First-principles data

HgZn<sub>3</sub>S<sub>2</sub>Se<sub>2</sub> (Pm, No. 6), uniaxial strain ∥ [100]: +3%, transverse dimensions constant / Stillinger-Weber (force field) / energy relative to the unstrained cell: 8.232 meV/atom / uniaxial stress, positive in tension: 3.832 GPa
InGaAlPAs<sub>2</sub> (Cm, No. 8) / r2SCAN+SOC (remark: doubtful: it includes the strain energy of another functional's geometry) / energy of mixing from Ga2AlPAs2 and In2AlPAs2 in the Cm structure: 2.632 meV/atom
FeO (Cmcm, No. 63) / PBEsol+DMFT / largest lasting moment of a d shell in the paramagnet: 3.821 μB / largest instantaneous moment of a d shell: 3.845 μB
Ge<sub>2</sub>Bi<sub>2</sub>S<sub>2</sub>Te<sub>3</sub> (R3m, No. 160) / rVV10 / lowest optical phonon at the zone centre (negative if imaginary): 27.76 cm⁻¹
In<sub>2</sub>Al<sub>2</sub>AsP<sub>3</sub> (P3m1, No. 156) / optB88-vdW / volume: 24.3 Å³/atom
HfNb<sub>4</sub> (R-3m, No. 166), fixed TiNb<sub>4</sub> cell / r²SCAN / mean distance to the nearest neighbour: 2.747 Å / mean distance from the Hf site to its 8 nearest neighbours: 2.887 Å
CrRh<sub>2</sub> (Immm, No. 71) / MACE-MPA-0 (machine-learned potential) (remark: not the ground state; without LO-TO splitting) / highest zone-center phonon frequency: 200 cm-1
In<sub>2</sub>Ga<sub>2</sub>Sb<sub>3</sub>As (P3m1, No. 156), (0001) plane strained biaxially by +1.5% / r²SCAN / density of states within about 0.2 eV of the Fermi level: 0.062 states/eV per atom / energy relative to the unstrained cell: 4.417 meV/atom / mean in-plane stress, positive in tension: 1.504 GPa
NaLaSSe (R3m, No. 160) / PBEsol / long-wavelength refractive index (mean over directions): 2.396 / birefringence (extraordinary less ordinary index): -0.303
Ca<sub>6</sub>NiPd<sub>2</sub>In<sub>3</sub> (Cmmm, No. 65) / LDA / density of states within about 0.4 eV of the Fermi level: 0.584 states/eV per atom
MgLuNO (Pmma) / BEEF-vdW / lowest optical phonon at the zone centre (negative if imaginary): 43.95 cm⁻¹
ZnAlPS (R3m) / LAK / hole mass (harmonic mean over directions): 0.415 m_e
trigonal Se (P3<sub>1</sub>21, No. 152), (0001) plane strained biaxially by +1.5% / PET-OMat-S+D3(BJ) (machine-learned potential) / volume: 25.8 Å³/atom; vs experiment: unstrained Se (P3121): volume = 26.10 Å³/atom (diffraction)
MgMn<sub>2</sub>Au<sub>2</sub>Sn (Imm2, No. 44) / r²SCAN (remark: not the ground state) / net magnetic moment: 1.42 μB/atom
Si<sub>4</sub>GeSn<sub>3</sub> (Cmm2, No. 35) / r²SCAN / lowest optical phonon at the zone centre (negative if imaginary): 62.21 cm⁻¹
CsKOsO<sub>4</sub> (I-4, No. 82) / HISS+SOC / theoretical smallest direct gap: 3.381 eV / shear modulus (Hill average): 4.19 GPa / Young's modulus (Hill average): 11.55 GPa / elastic constant C11: 29.47 GPa / elastic constant C12: 11.18 GPa / elastic constant C13: 11.04 GPa
MgTi<sub>2</sub>Ir (Fm-3m, No. 225) / optPBE-vdW / elastic constant C44: 44.30 GPa / Drude plasma energy (mean over directions): 2.848 eV / resistivity times mean free path, ρλ (mean over directions): 14.42 10⁻¹⁶ Ω m² / Poisson's ratio (Hill average): 0.387 / longitudinal speed of sound in a polycrystal: 4.875 km/s / transverse speed of sound in a polycrystal: 2.094 km/s
Li<sub>2</sub>HgSiS<sub>2</sub>Se<sub>2</sub> (Fmm2, No. 42) / HSE06 / theoretical smallest direct gap: 2.574 eV
NiCu2Sn2 (P-6m2), on the lattice of PdCu2Sn2 / r²SCAN / density of states within about 0.2 eV of the Fermi level: 0.312 states/eV per atom
Ta<sub>5</sub>W (Cmmm, No. 65) / LDA / density of states within about 0.4 eV of the Fermi level: 1.124 states/eV per atom
Lu<sub>5</sub>In (P4/mmm, No. 123) / HISS / volume: 29.2 Å³/atom
CsIn<sub>2</sub> (Imma, No. 74) / AM05 (remark: doubtful: it includes the strain energy of another functional's geometry) / formation energy: -0.07 eV/atom
Mg<sub>2</sub>HgZnTeSe<sub>3</sub> (Pmm2, No. 25) / LDA (remark: doubtful) / static dielectric constant: 11.0
ZrSn2S2Se4 (P3m1) / rVV10 / mean electron effective mass: 0.47 m_e